DFT results

Q: What does SevenNet-l3i5+D3(BJ) (machine-learned potential) give for MgHgZn3S5 (R3m)?
A: The bulk elastic modulus is 68 GPa.

Q: What does SevenNet-0 (machine-learned potential) give for Si3GeSn2 (Imm2, orthorhombic) (remark: doubtful: it relaxed to a cell whose proportions differ from the given one's by over 8%)?
A: The formation enthalpy is 0.08 eV/atom.

Q: What does DFT-PBE give for TiTaCr2N4 (P2/m, monoclinic) (under 2.5 GPa)?
A: The volume per atom is 9.4 Å^3/atom.

Task: estimate the r²SCAN+rVV10 result for W3MoSe8 (P-6m2, hexagonal) (uniaxial strain ∥ [11-20]: +3%) (remark: doubtful).
Answer: average electron effective mass 0.80 m0

Q: What does DFT-r2SCAN give for an atomically thin sheet of vanadium disulfide?
A: The mean in-plane stiffness (2D Young's modulus) is 100.0 N/m and the maximum local spin moment is 0.931 μ_B.

Task: estimate the DFT-r2SCAN result for VMo3Ge4Si4 (Imm2).
Answer: volume per atom 14.1 Å^3/atom

Task: estimate the revPBE result for high quartz (silica) (biaxial ε∥ = -0.8%, (11-20) plane).
Answer: computed minimum direct band gap 6.019 eV
When unstrained SiO2 (P42/mnm) is measured, the optical gap is 8.75 eV (single crystal, 290 K, optical absorption threshold).

Task: estimate the DFT-r2SCAN result for an atomically thin sheet of molybdenum trioxide (+1% in-plane biaxial strain).
Answer: distance between the outermost atomic planes 6.221 Å, d_min(O–first shell) 1.670 Å and longest O–neighbour distance in the first coordination sphere 1.950 Å

Task: estimate the EAM (force field) result for CuAl3 (P4/mmm).
Answer: lowest ω_opt(Γ) (< 0 if imaginary) 124.5 cm⁻¹

Task: estimate the PBE+D3(BJ) result for Zn2STe (P3m1) (-0.75% biaxial strain in the (11-20) plane).
Answer: volume per atom 23.4 Å^3/atom

Task: estimate the DFT-PBEsol result for KHgSb (P6_3/mmc, hexagonal).
Answer: cell length a 4.802 Å, ρ 5.968 g/cm3 and mean nearest-neighbour (NN) spacing 3.097 Å
Experimentally, it has a = 4.78, c = 10.22 Å (powder diffraction).

Q: What does PET-MAD-S 1.6 (machine-learned potential) give for InAlGaAs3 (Cm, monoclinic)?
A: The formation enthalpy is -0.45 eV/atom.

Task: estimate the PBE0 result for cuprite cuprous oxide (biaxial ε∥ = +0.75%, (001) plane).
Answer: computed band gap 2.83 eV
Experiment gives unstrained Cu2O (cuprite, Pn-3m) a band gap of 2.2 eV.

Task: estimate the HSE03 result for BN (F-43m).
Answer: computed band gap 5.53 eV
As measured, it has a band gap of 6.4 eV (zincblende, 300 K).

Task: estimate the HSE06+D3(BJ) result for 6H-zinc selenide.
Answer: computed band gap 2.55 eV
As measured, ZnSe (F-43m) has a band gap of 2.6 eV (0 K).

Q: What does DFT-PBE give for ZrTiNbN3 (Imm2, orthorhombic) (biaxial ε∥ = -0.8%, (001) plane)?
A: The volume per atom is 10.8 Å^3/atom.

Q: What does DFT (LDA) give for YHfFe2Co2 (Imm2, orthorhombic)?
A: The DOS within ~0.2 eV of EF is 1.089 states/eV per atom, the near-EF spin polarization is -27.84 % and the maximum local spin moment is 1.778 μ_B.

Q: What does DFT-r2SCAN give for In2GaAlSb4 (P-4m2, tetragonal)?
A: The elastic stiffness coefficient c33 is 74.72 GPa, the elastic stiffness coefficient c44 is 34.68 GPa, the Poisson's ratio (Voigt–Reuss–Hill average) is 0.262, the Vickers hardness predicted by an empirical model is 4.142 GPa, the polycrystalline P-wave velocity is 4.019 km s⁻¹ and the shear sound speed (polycrystalline) is 2.283 km s⁻¹.

Q: What does DFT-PBE give for Mn6Cd2CN (P4/mmm)?
A: The volume per atom is 13.0 Å^3/atom.

Task: estimate the DFT-PBE result for Ge2STe (Cm, monoclinic).
Answer: volume per atom 25.1 Å^3/atom

Task: estimate the SCAN result for wurtzite SiGe (P63mc) (+1.5% biaxial strain in the (0001) plane).
Answer: computed minimum direct band gap 0.535 eV

Task: estimate the DFT-PBE result for La6Mn4Pd13 (Im-3m, cubic).
Answer: cell length a 9.821 Å

Q: What does PET-OMat-S (machine-learned potential) give for TiCoNiSi2 (I-4m2, tetragonal)?
A: The shear modulus (VRH average) is 66.81 GPa, the Hill-averaged Young's modulus is 177.0 GPa, the elastic stiffness coefficient c11 is 216.4 GPa, the elastic stiffness coefficient c12 is 138.0 GPa, the elastic stiffness coefficient c13 is 129.5 GPa and the elastic stiffness coefficient c33 is 296.4 GPa.

Q: What does RPBE give for Ga2BP3 (Imm2, orthorhombic) (biaxial ε∥ = +1.5%, (001) plane)?
A: The computed band gap is 0.76 eV.

Task: estimate the r²SCAN+rVV10 result for VSSe (P-3m1, trigonal).
Answer: density of states at the Fermi level 0.143 states/eV per atom, near-EF spin polarization -63.01 % and maximum local spin moment 0.995 μ_B

Task: estimate the DFT-PBE result for MnPdTi2O6 (R3).
Answer: maximum local spin moment 3.972 μ_B

Task: estimate the DFT (LDA) result for cubic CaVO3 (Pm-3m, cubic) (under 6 GPa) (remark: doubtful).
Answer: maximum local spin moment 0.000 μ_B

Task: estimate the DFT-PBE result for CaMnAsBi (I4/mmm, tetragonal) (biaxial ε∥ = +1.5%, (001) plane).
Answer: volume per atom 24.9 Å^3/atom

Task: estimate the PBE+D4 result for GaAl2PAs2 (Imm2, orthorhombic) (remark: doubtful).
Answer: average electron effective mass 0.22 m0

Q: What does PW91 give for HfSnO4 (Cmmm, orthorhombic)?
A: The formation enthalpy is -2.59 eV/atom.

Q: What does DFT-PBE give for SbAlAs2 (P3m1) (remark: doubtful)?
A: The DOS within ~0.2 eV of EF is 0.141 states/eV per atom.

Task: estimate the DFT (LDA) result for Ga2TeS (R-3m).
Answer: DOS within ~0.2 eV of EF 0.438 states/eV per atom and Fermi-surface average of vF 8.274 10⁵ m/s